Calculated properties

compound & symmetry & case & functional & remark & computed VBM–CBM gap [eV] & experiment \\
\hline
wurtz-stannite Cu2CdSiS4 & - & - & HSE06 & - & 2.37 & band gap 2.45 eV (orthorhombic) \\
C2H10N2Te5 & P21212, No. 18 & - & rVV10 & - & 0.00 & - \\
C22H18Cl2N2Pd & P-1, No. 2 & P = 4 GPa & r2SCAN+rVV10 & - & 2.66 & - \\
delta-GaSe & P63mc & +3.6% shear strain between [11-20] and [0001] & HSE06+D3 & - & 1.91 & GaSe (P63mc): band gap 3.0 eV (film, 2 layers, 77 K, scanning tunnelling spectroscopy) \\
Be1 Pb5 S4 Te2 & P3m1, No. 156 & - & HSE06 & - & 1.18 & - \\
Ge1 In4 Sc5 & P4/mmm, No. 123 & +3% biaxial (110) strain at constant perpendicular cell length & PBEsol & - & 0.00 & - \\
ZnHg3P8 & C2/m & +1.5% biaxial strain in the (100) plane & HSE06+D3(BJ) & - & 0.00 & - \\
Ge1 Ni2 & P-62m, No. 189 & under biaxial strain of +1% in the (0001) plane & r2SCAN & - & 0.00 & - \\
Bi1 Fe1 Nb1 O6 Sr1 & R3, No. 146 & under biaxial strain of -2.25% in the (0001) plane & PBE0-1/3 & - & 3.63 & - \\
Ca2 O8 Si3 & C2/m, No. 12 & +1% biaxial (001) strain at constant perpendicular cell length & B3PW91 & - & 6.47 & - \\
Cu2FeAlO4 & P-3m1 & +2% biaxial strain in the (10-10) plane & r2SCAN & - & 0.24 & - \\
Cl & C2/m & - & GW (G0W0 from PBE) & - & 4.34 & - \\
Cd4 S3 Te3 Zn2 & Cm, No. 8 & under biaxial strain of +0.5% in the (001) plane & GW (G0W0 from r2SCAN) & - & 1.16 & - \\
C22H12S2 & P21, No. 4 & [010]–[100] shear strain: +3% & GW (G0W0 from PBEsol) & doubtful: the cells may differ in a second way, such as a distortion that only some of them made, so their differences needn't come from the stated change & 2.74 & - \\
HfVSe3Te & Pm & on the lattice of HfTaSe3Te & r2SCAN+rVV10 & - & 0.00 & - \\
Si2 W1 Zr2 & P4/mbm, No. 127 & - & LDA+SOC & - & 0.00 & - \\
Cr1 Si2 & Fddd, No. 70 & [010]–[100] shear strain: +3.38% & PBE0-1/3 & doubtful & 1.70 & unstrained Cr1 Si2 (C40, P6222): band gap 0.35 eV (single crystal) \\
Cu2CdGeS2Te2 & Fmm2 & -0.75% uniaxial strain along [001] & LDA & - & 0.00 & - \\
Cd3 Pb1 Se1 Te3 & R3m, No. 160 & - & r2SCAN & - & 1.35 & - \\
Co2 Nb1 V3 & P4/mmm, No. 123 & - & LDA+SOC & - & 0.00 & - \\
Sn1 Te1 & Pnma, No. 62 & - & HSE06 & - & 0.70 & Sn1 Te1 (NaCl type, Fm-3m): band gap 0.18 eV (300 K) \\
Bi1 O4 Ta1 & P2/c, No. 13 & using the InTaO4 cell parameters & HSEsol & - & 3.46 & unstrained Bi1 O4 Ta1 (phase not stated): band gap 2.7 eV \\
B2 Cl3 I3 & P-6, No. 174 & P = 1 GPa & rev-vdW-DF2 & - & 2.42 & - \\
Ga1 Mn2 Ti1 & Fm-3m, No. 225 & using the TiRu2Ga cell parameters & PBEsol & doubtful & 0.00 & - \\
BaPd5 & P6/mmm & on the lattice of BaAu5 & r2SCAN & - & 0.00 & - \\
Mg5 Se3 Te3 Zn1 & P3m1, No. 156 & under biaxial strain of -1.5% in the (11-20) plane & HLE17 & - & 2.55 & - \\
cubic Laves phase LaAl2 & - & - & HISS & - & 0.00 & band gap 0 eV (a metal, no gap) \\
Sc2Ta2BC2 & P1 & - & PBEsol & - & 0.00 & - \\
Al1 Ga1 V4 & Cmmm, No. 65 & - & LDA & - & 0.00 & - \\
Ag2 Ge1 S3 & Cmc21, No. 36 & under biaxial strain of +2.4% in the (100) plane & HSE06 & - & 1.54 & unstrained Ag2 Ge1 S3 (Cmc21): band gap 1.98 eV (optical absorption edge) \\
TiMoNiAl5 & P2 & - & MS-PBEl & - & 0.00 & - \\
moncheite (PtTe2) & - & under biaxial strain of +2% in the (0001) plane & HSE12s & - & 0.00 & PtTe2 (1T monolayer, P-3m1): band gap 0.51 eV (monolayer, film, scanning tunneling spectroscopy) \\